Computed values

crystal & space group & system & experiment & method & remark & result \\
\hline
zinc(II) sulfide & P3m1, No. 156 & pressurized to 2 GPa & ZnS (P63mc) at ambient pressure: volume 19.81 Å³/atom (diffraction) & r2SCAN+D3(BJ)-ATM & - & volume 18.9 Å³/atom \\
LaTiSbO$_{6}$ & P312, No. 149 & - & - & vdW-DF-C09 & doubtful: it includes the strain energy of another functional's geometry & formation energy -2.71 eV/atom \\
TaMo$_{2}$Ni & R$\bar{3}$m, No. 166 & - & - & r2SCAN+rVV10 & - & volume 15.1 Å³/atom \\
In$_{3}$AlSb$_{4}$ & C2/c, No. 15 & - & - & DFT (PBEsol) & - & density of states within about 0.4 eV of the Fermi level 0.536 states/eV per atom; energy relative to the C2/m order with 42% unlike pairs -1.535 meV/atom \\
Sc$_{2}$PtCu$_{2}$ & I4/mmm, No. 139 & uniaxial strain ∥ [110]: -2.4%, transverse dimensions constant & - & hybrid DFT (HSE06) & - & density of states within about 0.2 eV of the Fermi level 0.335 states/eV per atom \\
Sn4Si9C & Cm & +0.8% uniaxial strain along [001] & - & hybrid DFT (HSE06) & - & energy relative to the unstrained cell 0.660 meV/atom; uniaxial stress, positive in tension 1.260 GPa \\
Y$_{3}$AuZn$_{2}$Al$_{3}$ & P$\bar{6}$2m, No. 189 & - & - & SevenNet-l3i5 (machine-learned potential) & - & bulk modulus 72 GPa \\
caesium hexafluorohafnate & Fm$\bar{3}$m, No. 225 & - & - & HSE06+BSE & - & binding energy of the lowest direct exciton 3.132 eV; energy of the lowest bright exciton 6.641 eV; refractive index at 589 nm with excitons 1.524 \\
Fe$_{5}$B$_{2}$Pb & I4/mcm, No. 140 & - & - & SevenNet-l3i5 (machine-learned potential) & - & lowest optical phonon at the zone centre (negative if imaginary) 28.94 cm⁻¹ \\
Ge$_{2}$In$_{2}$S$_{5}$ & P$\bar{3}$m1, No. 164 & - & - & DFT (r2SCAN) & - & calculated band gap 0.55 eV \\
HfZrV$_{2}$Se$_{8}$ & P2/m, No. 10 & pressurized to 1 GPa & - & OFR2 & - & net magnetic moment 0.19 μB/atom \\
Au$_{3}$PS$_{4}$ & I$\bar{4}$2m, No. 121 & - & - & PET-OMat-S (machine-learned potential) & - & formation energy 0.04 eV/atom \\